DFT results

Within r2SCAN+rVV10, Na2HgCl4 (Fd-3m) is found to have a vertical energy gap from the conduction band edge to the next band up of 0.46 eV, a minimum energy spacing between the highest and second-highest valence bands near the band edge of 0.00 eV, an effective hole mass mh* along the direction of smallest mass of 2.43 m_e, an effective hole mass mh* along the direction of largest mass of 2.43 m_e, an energy separation between the VBM and the opposite-spin valence band edge of 0.00 eV and a splitting between the top two valence bands at the VBM of 0.00 eV.

Within DFT (r2SCAN), PtNi11Ti4 (C2/m) is found to have an enthalpy of formation of -0.5 eV/atom.

Within r2SCAN+rVV10, Al2InNaSe4 (I422) is found to have an enthalpy of formation of -1.0 eV/atom.

AlZn3Cd2Rh3Ni2 (I4mm) was studied in DFT (r2SCAN), where its enthalpy of formation equals -0.4 eV/atom.

InSbO2F4 (P2/c) was studied in hybrid DFT (HSE06), where its theoretical min. direct gap equals 3.33 eV and its theoretical SOC-corrected band gap equals 3.33 eV.

Hf4InS8 (R3m) was studied in DFT (r2SCAN), where its theoretical energy band gap equals 0.0 eV.

The (010) surface of NiCo4Te10 (Pnnm) was studied in DFT (r2SCAN), where its adsorption energy E_ads of F at the r2SCAN level equals 0.04 eV.

ScBiSr2O6 (P2_1/c) was studied in r2SCANh, where its theoretical energy band gap equals 3.6 eV.

The (111) face of AuCu (I4_1/amd) was studied in DFT (r2SCAN), where its work function Φ equals 4.8 eV.

AlGa2Pt4Ge (Pmn2_1) was studied in OFR2, where its magnetic moment equals 0.0 μB per atom.

SrRhSn4 (Cmcm) was studied in DFT (r2SCAN), where its magnetic moment equals 0.0 μB per atom.

Within r2SCAN+rVV10, Cs2Cd3TeS3 (Pna21) is found to have an elastic shear modulus of 11 GPa and a Young modulus of 28 GPa.

Within r2SCAN+U, MoGaO3 (R-3) is found to have a μ0M of 0.00 T and a lowest energy among non-FM spin configurations, referenced to FM of -314 meV per magnetic atom.

The (001) surface of Nb3Mo3Hg (P4/nmm) was studied in DFT (r2SCAN), where its work function Φ equals 4.3 eV.

FeK4Sb3S8 (P-1) was studied in r2SCAN+rVV10, where its magnetic moment equals 0.0 μB per atom.

LaOBr (P4/nmm) was studied in DFT (r2SCAN), where its atomic volume equals 22 Å^3/atom. Measurements on it find a volume of 21.31 Å³/atom (diffraction).